| formula | symmetry | method | remark | E_f [eV atom⁻¹] | observed |
|---|---|---|---|---|---|
| ordered Cd0.25Hg0.75Te | Pmm2 | DFT (LDA) | doubtful: it includes the strain energy of another functional's geometry | -0.2 | - |
| Cd2MgBeS2Se2 | Pm | r²SCAN+D3(BJ) | doubtful: it includes the strain energy of another functional's geometry | -1.0 | - |
| BeCd3Te4 | I-42m | DFT (LDA) | - | -0.3 | - |
| Sr2IrZn | Amm2 | PET-MAD-S 1.6 (machine-learned potential) | - | -0.3 | - |
| GeSe2 | Pbcn | DFT-HSE06 | - | 0.0 | GeSe2 (P21/c): formation enthalpy = -102 kJ/mol (by combustion calorimetry in fluorine) |
| ordered Sr0.5Ca0.5PbTe0.5SeS0.5 | Pm | DFT-PBEsol | - | -1.2 | - |
| Rb2BaThSe4 | P2/m | DFT-PBEsol | - | -1.7 | - |
| Cs2CdO2 | I4/mmm | DFT-PBEsol | - | -1.1 | - |
| Na3La3S3Te2Se | Cm | BEEF-vdW | - | -1.7 | - |
| Mg2CaI6 | C2/m | DFT-HSE06 | doubtful: it includes the strain energy of another functional's geometry | -1.5 | - |
| YSc3O8 | Cm | DFT-HSE06 | - | -3.0 | - |
| Hf3NiN | Cmcm | optB88-vdW | doubtful: it includes the strain energy of another functional's geometry | -1.1 | - |
| ordered Zn0.5Cd0.5HOF | Pm | SevenNet-0 (machine-learned potential) | - | -1.6 | - |
| Ta2NbPt | Fm-3m | DFT-r2SCAN | - | -0.3 | - |
| NaTlCaS2 | C2/m | DFT-r2SCAN | - | -1.4 | - |
| Cu4Al | C2/m | vdW-DF3-opt2 | doubtful: it includes the strain energy of another functional's geometry | -0.2 | - |
| ordered Ga0.75Al0.25P0.5As0.5 | R3m | PET-OMat-S (machine-learned potential) | - | -0.4 | - |
| Ga4Al2PSb5 | P3m1 | DFT-r2SCAN | - | -0.3 | - |
| Ta2Ti3Ge | R-3m | DFT-r2SCAN | - | -0.1 | - |
| CaSF6 | C2 | PET-MAD-S 1.6+D3(BJ) (machine-learned potential) | doubtful: it relaxed to a cell whose proportions differ from the given one's by over 8% | -2.6 | - |
| VIr2Zn | P4/mmm | MACE-MPA-0 (machine-learned potential) | - | -0.4 | - |
| Ta2TiWC3 | R3m | DFT-PBEsol | - | -0.6 | - |
| Sr2ZrSnO6 | C2/m | r²SCAN+D3(BJ)-ATM | - | -3.1 | - |
| BaSb2Bi | C2/m | DFT-r2SCAN | - | -0.6 | - |
| Ti4In3 | P6/mmm | SCAN+rVV10 | - | -0.1 | - |
| TaRuC | P-62m | LAK | doubtful: it includes the strain energy of another functional's geometry | 0.1 | - |
| ScY2AlO6 | C2/m | r²SCAN+D3(BJ)-ATM | - | -3.7 | - |
| CuAlI4 | I-4 | PET-OMat-S+D3(BJ) (machine-learned potential) | - | -0.8 | - |
| W3Co | Pm-3n | DFT-r2SCAN | - | 0.2 | - |
| AgPdIn2Bi2 | F222 | LAK | doubtful: it includes the strain energy of another functional's geometry | 0.0 | - |
| CaAg2GeSi | I4mm | OFR2 | doubtful: it includes the strain energy of another functional's geometry | -0.3 | - |
| MgSc2SiN4 | I-42m | PET-OMat-S+D3(BJ) (machine-learned potential) | - | -1.5 | - |